First-principles data

With r²SCAN, we obtain for orthorhombic LaMn$_{4}$Si$_{2}$ (Cmmm) a volume of 17.8 Å³ per atom.
With r²SCAN, we obtain for tetragonal La$_{2}$Rh$_{5}$Ga$_{2}$Sn (P4/mbm) a volume of 18.1 Å³ per atom.
With r²SCAN, we obtain for tetragonal Y$_{4}$Ru$_{3}$Cu (P4/mmm) a volume of 19.8 Å³ per atom.
Experiment gives C6H5O3N (P21/m) a volume of 9.91 Å³/atom (125 K, diffraction). With r2SCAN+rVV10, we obtain for C6H5O3N (P21/m) a volume of 9.4 Å³ per atom.
Calculations on Pt4Cd3Al (P4/mmm) with r²SCAN yield a volume of 16.3 Å³ per atom.
With r²SCAN, we obtain for orthorhombic BaY$_{2}$CrN$_{4}$ (Cmcm) a volume of 15.4 Å³ per atom.
Calculations on tetragonal Sc$_{3}$CuAl$_{2}$ (P4/mmm) with r²SCAN yield a volume of 18.6 Å³ per atom.
Calculations on hexagonal CaSn$_{5}$ (P6/mmm) with r²SCAN yield a volume of 27.3 Å³ per atom.